DFT results

PBEsol+D3 gives a (10-10)-oriented surface of 4H-CSi (space group #186) (10.7 Å film, hydrogen-capped) an ionisation energy of 5.02 eV.
r²SCAN predicts that a (101)-oriented surface of rutile GeO2 (space group #136) (4.8 Å film) has an ionisation energy of 8.55 eV.
HSE06@PBE predicts that a (11-20)-oriented surface of Cd2SeTe2Zn (space group #156) (6.6 Å film) has an ionisation energy of 5.81 eV.
r2SCAN+D3(BJ) predicts that a sheet of Cl2Mg has an ionisation energy of 8.64 eV.
LDA gives a (11-20)-oriented surface of SeTeZn2 (space group #160) (8.4 Å film) an ionisation energy of 5.45 eV.
PBEsol predicts that a (100)-oriented surface of Ag2S (space group #63) (4.7 Å film) has an ionisation energy of 5.59 eV.
In the lab, SnO (P4/nmm) shows an ionisation energy of 4.65 eV (film, p-type, measured in air, photoelectron spectroscopy in air). HSE06 predicts that a sheet of SnO (space group Pnma) (3 layers) has an ionisation energy of 5.55 eV.
PBE+D4 predicts that a (10-10)-oriented surface of wurtzite BP (space group #186) (8.3 Å film) has an ionisation energy of 5.24 eV.
PBE0@PBE predicts that a sheet of HfS3 (space group #11) (1 layer) has an ionisation energy of 6.83 eV.
HSEsol predicts that the (111) surface of cubic Ag2O (space group Pn-3m) (10.9 Å film) has an ionisation energy of 5.81 eV.
PBE gives a neutral Se-on-S antisite in a sheet of GeSSe (48-atom cell) (remark: doubtful) an ionisation energy of 6.01 eV.
PBE gives a sheet of MoS2 an ionisation energy of 5.92 eV.
HSE06@PBE predicts that a (11-20)-oriented surface of PbSSeSn (space group #160) (6.4 Å film) has an ionisation energy of 4.68 eV.
Measurements on O2Sn (rutile, P42/mnm) find an ionisation energy of 8.5 eV. HSE06@PBE predicts that a (110)-oriented surface of rutile O2Sn (space group #136) (16.8 Å film) has an ionisation energy of 8.72 eV.
PBE predicts that a (101) film of Ga2S4Zn (about 9 Å thick (on the ordered crystal's own axes), with Te for the outermost S) has an ionisation energy of 5.35 eV.
r2SCAN+D3(BJ) predicts that a sheet of BiSbSe2Te (space group #160) (2 layers) has an ionisation energy of 5.59 eV.